First-principles data

AM05 predicts that HfSiO4 (P-6m2) (-1.5% biaxial strain in the (0001) plane) (remark: doubtful) has a hole mass (harmonic mean over directions) of 1.962 m_e.
PET-OMat-S (machine-learned potential) predicts that Ni6Ge2Si (P-6) has a volume of 11.7 Å³ per atom.
PBEsol predicts that TaWC2 (P4/mmm, tetragonal) (remark: without LO-TO splitting) has a highest zone-center phonon frequency of 624 cm⁻¹.
In experiments on unstrained Ba2LaNbO6 (C2/m), the volume is 16.10 Å³/atom (diffraction). PBEsol predicts that Ba2LaNbO6 (C2/m, monoclinic) (-1% biaxial strain in the (100) plane) has a volume of 15.7 Å³ per atom.